compound & space group & system & functional & result & experiment \\
\hline
K$_{3}$Ta$_{3}$O$_{12}$B$_{2}$ & P$\bar{6}$2m, no. 189 & - & HSE06 & calculated least direct gap 4.39 eV; calculated band gap with spin-orbit coupling 4.21 eV & band gap = 4.1 eV (powder, solid-state synthesis, later study), band gap = 4.0 eV (powder, polymerisable complex gel synthesis) \\
MoYO$_{3}$ & Pnma, no. 62 & - & r2SCAN+U & bulk modulus 186 GPa & - \\
BaPtBi & P-6m2 & - & r2SCAN+rVV10 & density 9.75 g/cm³; energy above competing phases 10 meV/atom; cohesive energy 4.50 eV/atom; states at Fermi level 0.65 per eV per atom & - \\
AlGa$_{2}$N$_{3}$ & Cmc2$_{1}$, no. 36 & - & HSE06 & calculated least direct gap 4.05 eV; calculated band gap with spin-orbit coupling 4.04 eV & AlGa2N3 (alloy, P63mc): band gap = 4.09 eV (film, photoluminescence peak) \\
AlTa$_{2}$C(10$\bar{1}$1) surface & P6$_{3}$/mmc, no. 194 & - & LDA & surface energy 2.80 J/m² & - \\
Ga$_{2}$Mn$_{5}$Si & Cmcm, no. 63 & - & r²SCAN & volume 14.1 Å³ per atom & - \\
Al$_{4}$ZrC$_{4}$ & P$\bar{3}$m1, no. 164 & Va$_{C}^{0}$ & r²SCAN & energy of a vacancy of the most electronegative element 0.44 eV; change of the net moment by a vacancy 0.00 μB & - \\
CuPdCa & Imma, no. 74 & - & r²SCAN & energy of formation -0.49 eV per atom & - \\
Rh$_{6}$HfSc$_{5}$ & Cmmm, no. 65 & - & r²SCAN & volume 16.7 Å³ per atom & - \\
Ag2CuPTe4 & I-4 & interstitial Al & the study of a defect (r2SCAN+rVV10, against HSE06's band edges) & defect's formation energy in mid-gap, under the growth that favours it 2.11 eV; interstitial's formation energy in mid-gap, from its element 0.64 eV & - \\
L12 PbPd$_{3}$(211) surface & - & - & r²SCAN & surface energy 1.29 J/m² & - \\
ZnSc4N3 & P63/mmc & (10-12) surface & r²SCAN & work function 3.03 eV & - \\